Simulation summary

r²SCAN predicts that cubic double perovskite strontium magnesium molybdate has an atomic volume of 12.3 Å3/atom. Experiment gives Sr2MgMoO6 (P-1) a volume of 12.29 Å³/atom (diffraction). r²SCAN predicts that Pd3Bi2Te2 [C2/m] has an atomic volume of 24.1 Å3/atom.